First-principles data

We ran r2SCAN on Ba₂Ce₂O₅ (space group Pbam) and found that its calculated minimum direct energy gap is 0.44 eV and its calculated electronic band gap Eg with SOC included is 0.43 eV. When CuK₂Se₄Ta (space group Fddd) is calculated with r2SCAN, the atomic volume is 29.6 Å3/atom. When it is measured, the volume is 28.92 Å³/atom (293 K, diffraction). We ran r2SCAN on Fe7PtSe16 (space group R-3) and found that its compression modulus is 115 GPa. When Cu2SBr (space group I-42d) is calculated with r2SCAN, the {001} Wulff area fraction is 0.0 %. When a neutral Se vacancy in ZnAl4As4Se (space group R3m) (Se-rich) is calculated with r2SCAN, the formation energy is 3.91 eV. We ran r2SCAN on Br₄Cs₂Mg (space group Pnma) and found that its ρ_calc is 3.59 g/cm^3, its ΔE vs. competing phases is 6 meV/atom and its cohesive energy (E_coh) is 3.13 eV per atom. When Co₂La₂Mg(061) (space group Cmmm) is calculated with r2SCAN, the surface energy is 0.89 J/m². We ran G₀W₀@r2SCAN (with r2SCAN's spin-orbit coupling added) on ordered Mg₀.₂Cd₀.₈Te (space group I4̄m2) and found that its minimum vertical band gap from one-shot GW with spin-orbit coupling is 1.87 eV and its calculated energy of the minimum direct gap above Eg in G₀W₀ with SO coupling is 0.00 eV. When Ga₂GeNa₂S₆ (space group Fdd2) is calculated with the study of doping limits (r2SCAN, against HSE06's band edges), the CBM energy minus n-type Fermi-level pinning energy is 1.33 eV and the p-type Fermi-level pinning energy above the valence-band maximum is 0.99 eV. We ran B3LYP on tetragonal PbTiO3 (space group P4mm) and found that its atomic volume is 14.4 Å3/atom. As measured, it has a volume of 12.62 Å³/atom (298 K, diffraction). We ran a hybrid's calculation of manganese's light (HSE06 ΔSCF on r2SCAN+U's structure, scaled to measurement) on F₂KMg₂NaO₁₀Si₄ (space group C2/m) and found that its Mn²⁺ emission energy is 1.78 eV. When BTa₄Te₈ (space group Pbam) is calculated with r2SCAN+rVV10, the G is 29 GPa and the elastic modulus (E) is 65 GPa. When CrB-type tantalum monoboride(111) is calculated with r2SCAN, the Ead (intact H₂O, r2SCAN) is -1.06 eV. When Ir₆Ti₅V(001) (space group Immm) is calculated with r2SCAN, the surface energy is 2.72 J/m². When B₂Mg₂Rh₅V (space group P4/mbm) is calculated with r2SCAN+rVV10 (remark: the magnetic order is undecided), the maximum local magnetic moment is 0.62 Bohr magnetons, the μ_0M_s is 0.00 T, the modulus of the electron spin polarization P(EF) is 0.00 % and the ferromagnetic stabilization energy relative to the lowest competing magnetic order is -2 meV per magnetic atom. When a neutral Cu monovacancy in CdCu₂S₃SeTi (space group Cm) is calculated with r2SCAN, the M_tot(with vacancy) − M_tot(pristine) is 0.00 Bohr magnetons. We ran r2SCAN on Al₃₅IrN₃₆ (space group P3m1) and found that its formation energy is -1.52 eV per atom. We ran r2SCAN+rVV10 on Ag₂Bi₂Ca(112) (space group P4/nmm) and found that its surface energy is 0.58 J/m². We ran r2SCAN on BaCuTe₂(101̄) (space group P2₁/c) and found that its surface energy is 0.27 J/m². We ran r2SCAN on Hf₁₆N₁₆Sc₇Sr (space group Fmmm) and found that its magnetization M is 0.00 μ_B/atom. We ran r2SCAN+rVV10 on CuRh₂Zn₃(131) (space group Cmmm) and found that its surface energy is 2.02 J/m². We ran r2SCAN on the (001) surface of Cu2HgSnTe4 (space group I-42m) (remark: on (001), next to Cu) and found that its NH₃ dissociation barrier relative to the adsorbed molecule at the r2SCAN level is 2.29 eV, its activation barrier Ea for dissociative adsorption of NH₃(g) calculated with the r2SCAN functional is 1.71 eV, its EFS(NH₃ dissociation, adjacent fragments, r²SCAN) is 1.66 eV and its r2SCAN transition-state energy for NH₃ dissociation is 1.713 eV. We ran r2SCAN on Ni₂SbZn (space group Fm3̄m) and found that its formation energy is -0.08 eV per atom. We ran HSE06 on CaSnO3 (space group Pnma) and found that its atomic volume is 12.3 Å3/atom. In the lab, it shows a volume of 12.42 Å³/atom (diffraction).